We ran EV93 on tetragonal MnPd<sub>2</sub>Al (P4/mmm, #123) (remark: not the ground state) and found that its density of states within about 0.2 eV of the Fermi energy is 0.466 states/eV per atom, its mean magnitude of the group velocity on the Fermi surface is 3.888 10⁵ m/s, its spin polarisation in the vicinity of the Fermi level is -48.58 % and its maximum local spin moment is 3.826 Bohr magnetons. Experiment gives MnPd2Al (phase not stated) an ordered moment of 4.4 μB (for Mn, disordered, neutron diffraction). We ran WC on hexagonal NbMo<sub>2</sub>Ru<sub>3</sub> (P-6m2, #187) and found that its density of states within about 0.2 eV of the Fermi energy is 0.991 states/eV per atom. We ran r2SCAN meta-GGA on Ni₂TaHg (P4/mmm) and found that its density of states within about 0.2 eV of the Fermi energy is 0.397 states/eV per atom and its mean magnitude of the group velocity on the Fermi surface is 4.515 10⁵ m/s. We ran r2SCAN meta-GGA on hexagonal Mo<sub>4</sub>HfSiN<sub>2</sub> (P-6m2, #187) and found that its density of states within about 0.2 eV of the Fermi energy is 0.746 states/eV per atom, its G<sub>VRH</sub> is 25.11 GPa, its Young's modulus E in the Hill approximation is 72.37 GPa, its elastic stiffness coefficient c<sub>11</sub> is 214.9 GPa, its elastic stiffness coefficient c<sub>12</sub> is 178.6 GPa and its elastic stiffness coefficient c<sub>13</sub> is 191.0 GPa. When tetragonal Ta<sub>2</sub>Cr (I4/mmm, #139) (uniaxially strained by +1% along [110]) is calculated with DFT (PBEsol), the density of states within about 0.2 eV of the Fermi energy is 1.128 states/eV per atom, the mean magnitude of the group velocity on the Fermi surface is 3.933 10⁵ m/s, the strain energy per atom is 0.263 meV atom⁻¹ and the uniaxial stress (tension positive) is 0.981 GPa. When MgPd3 (Pmmn) is calculated with WC, the density of states within about 0.2 eV of the Fermi energy is 0.781 states/eV per atom. When Zr3AlN (Cmcm) (+0.8% biaxial strain in the (010) plane) is calculated with HSEsol, the density of states within about 0.2 eV of the Fermi energy is 0.397 states/eV per atom. We ran HISS on Hf3VCo4 (P4/mmm) (+2% biaxial strain in the (001) plane, other dimensions held) and found that its density of states within about 0.2 eV of the Fermi energy is 0.239 states/eV per atom, its spin polarisation in the vicinity of the Fermi level is 77.04 % and its maximum local spin moment is 1.705 Bohr magnetons. When monoclinic TiPd<sub>2</sub>Cu<sub>4</sub> (C2/m, #12) is calculated with r2SCAN meta-GGA, the density of states within about 0.2 eV of the Fermi energy is 0.389 states/eV per atom. When trigonal NbPt<sub>2</sub>SSe<sub>5</sub> (P3m1, #156) (pressure: 3 GPa) is calculated with GFN1-xTB (tight binding), the density of states within about 0.2 eV of the Fermi energy is 1.066 states/eV per atom. We ran r2SCAN meta-GGA on orthorhombic CoPdNi<sub>3</sub> (Imm2, #44) (uniaxially strained by -1.2% along [001]) and found that its density of states within about 0.2 eV of the Fermi energy is 1.021 states/eV per atom, its spin polarisation in the vicinity of the Fermi level is -72.98 % and its maximum local spin moment is 2.021 Bohr magnetons. When monoclinic MgCuF<sub>6</sub> (C2/m, #12) is calculated with MS-PBEl, the density of states within about 0.2 eV of the Fermi energy is 0.434 states/eV per atom. When Hf2GaC (R3m) is calculated with SOGGA11, the density of states within about 0.2 eV of the Fermi energy is 0.262 states/eV per atom and the mean magnitude of the group velocity on the Fermi surface is 6.025 10⁵ m/s. We ran r2SCAN meta-GGA on CaSrZn2Sn2 (P-3m1) and found that its density of states within about 0.2 eV of the Fermi energy is 0.163 states/eV per atom. When cubic VMnFeMg (F-43m, #216) is calculated with WC (remark: doubtful), the density of states within about 0.2 eV of the Fermi energy is 0.884 states/eV per atom, the mean magnitude of the group velocity on the Fermi surface is 2.017 10⁵ m/s, the spin polarisation in the vicinity of the Fermi level is -81.18 % and the maximum local spin moment is 1.835 Bohr magnetons. We ran DFT (PBEsol) on WAl8 (I4/mmm) (+2% biaxial strain in the (001) plane, other dimensions held) and found that its density of states within about 0.2 eV of the Fermi energy is 0.495 states/eV per atom, its strain energy per atom is 8.674 meV atom⁻¹ and its mean in-plane stress σ<sub>∥</sub> (positive = tensile) is 4.261 GPa. We ran DFT-LDA on monoclinic CoGe<sub>2</sub> (C2/m, #12) (+2% (001) biaxial strain) and found that its density of states within about 0.2 eV of the Fermi energy is 0.550 states/eV per atom. We ran DFT (PBEsol) on cubic AgAu<sub>4</sub>Sn (F-43m, #216) and found that its density of states within about 0.2 eV of the Fermi energy is 0.561 states/eV per atom. We ran r2SCAN meta-GGA on ScGe2 (C2/m) and found that its density of states within about 0.2 eV of the Fermi energy is 0.313 states/eV per atom. When cubic MnGa<sub>4</sub> (Im-3m, #229) is calculated with DFT (PBEsol) (remark: not the ground state), the density of states within about 0.2 eV of the Fermi energy is 0.444 states/eV per atom, the spin polarisation in the vicinity of the Fermi level is 44.71 %, the maximum local spin moment is 0.583 Bohr magnetons, the magnetocrystalline anisotropy energy (positive for an easy axis) is 0.000 meV atom⁻¹, the K<sub>MCA</sub> (> 0 for an easy axis) is 0.000 MJ/m³ and the local orbital moment on the most magnetic species is -0.007 Bohr magnetons. Measurements on MnGa4 (Im-3m) find an ordered moment of 0.8 μB (for Mn, at 1.5 K, by neutron powder diffraction, on a polycrystal). When Cd3PtGa3Ge2 (P-62m) (on the lattice of Mg3PtGa3Ge2) is calculated with SCAN+rVV10 (remark: doubtful), the density of states within about 0.2 eV of the Fermi energy is 0.334 states/eV per atom. We ran HSE06 hybrid DFT on Ti2Zr2O (P4/mmm) (on the lattice of Hf2Zr2O) and found that its density of states within about 0.2 eV of the Fermi energy is 0.506 states/eV per atom. When bcc V (uniaxially strained by +2.25% along [111]) is calculated with r2SCAN meta-GGA, the density of states within about 0.2 eV of the Fermi energy is 1.706 states/eV per atom, the mean magnitude of the group velocity on the Fermi surface is 4.045 10⁵ m/s, the strain energy per atom is 1.144 meV atom⁻¹ and the uniaxial stress (tension positive) is 1.504 GPa. When tetragonal V<sub>2</sub>Pd<sub>3</sub> (I4/mmm, #139) is calculated with r2SCAN meta-GGA, the density of states within about 0.2 eV of the Fermi energy is 0.970 states/eV per atom. We ran r²SCAN+D3(BJ)-ATM on hexagonal Sc<sub>2</sub>CuGe<sub>3</sub> (P-6m2, #187) and found that its density of states within about 0.2 eV of the Fermi energy is 0.398 states/eV per atom. We ran SCAN on tetragonal PbHgZnTe<sub>3</sub> (I4mm, #107) (pressure: 4 GPa) and found that its density of states within about 0.2 eV of the Fermi energy is 0.438 states/eV per atom. When orthorhombic Hf<sub>3</sub>W (Immm, #71) (lattice parameters set to Ta<sub>3</sub>W values) is calculated with DFT (PBEsol), the density of states within about 0.2 eV of the Fermi energy is 1.107 states/eV per atom, the mean magnitude of the group velocity on the Fermi surface is 4.180 10⁵ m/s, the G<sub>VRH</sub> is 73.03 GPa, the Young's modulus E in the Hill approximation is 196.6 GPa, the Poisson's ratio (Hill) is 0.346 and the longitudinal wave velocity of the polycrystalline aggregate is 4.212 km s⁻¹. When Y2NP (P4/nmm) (at 2 GPa) is calculated with TM, the density of states within about 0.2 eV of the Fermi energy is 0.094 states/eV per atom. We ran PBEsol+SOC on orthorhombic CrIr<sub>2</sub>Co (Pmmn, #59) and found that its density of states within about 0.2 eV of the Fermi energy is 0.959 states/eV per atom. When trigonal V<sub>5</sub>Mo (P-3m1, #164) is calculated with HSE06 hybrid DFT (remark: doubtful: it relaxed to a cell whose proportions differ from the given one's by over 8%), the density of states within about 0.2 eV of the Fermi energy is 0.851 states/eV per atom, the G<sub>VRH</sub> is 54.05 GPa, the Young's modulus E in the Hill approximation is 149.6 GPa, the elastic stiffness coefficient c<sub>11</sub> is 290.2 GPa, the elastic stiffness coefficient c<sub>12</sub> is 207.1 GPa and the elastic stiffness coefficient c<sub>13</sub> is 174.2 GPa. When hexagonal WAu<sub>5</sub> (P-62m, #189) is calculated with DFT-LDA, the density of states within about 0.2 eV of the Fermi energy is 0.581 states/eV per atom. When rhombohedral PdAuSn<sub>6</sub> (R-3, #148) (lattice parameters set to NiAuSn<sub>6</sub> values) is calculated with DFT (PBEsol), the density of states within about 0.2 eV of the Fermi energy is 0.396 states/eV per atom.